DFT results

[PBEsol] B2 ScRu (space group Pm-3m), +3% biaxial strain in the (111) plane, other dimensions held: near-Fermi-level density of states (DOS, window half-width ≈ 0.2 eV) = 0.988 states/eV per atom, Fermi velocity averaged over the Fermi surface = 4.903 10⁵ m/s, strain energy = 28.02 meV per atom, average in-plane normal stress (+ tensile, − compressive) = 9.000 GPa
[PET-MAD-S 1.6+D3(BJ) (machine-learned potential)] matlockite-type BaFCl (space group P4/nmm): V/N = 23.1 Å^3/atom; vs observed: volume = 23.25 Å³/atom (diffraction)
[LAK] rhombohedral In2O3, +1.2% biaxial strain in the (0001) plane: me* = 0.19 m₀; vs observed: unstrained In2O3 (Ia-3): electron mass = 0.3 m_e (density-of-states)
[PET-OMat-S (machine-learned potential)] PdAuSn2 (space group P-3m1), +1.5% uniaxial strain along [0001]: strain energy = 0.835 meV per atom, stress along the uniaxial loading direction (positive for tension) = 0.701 GPa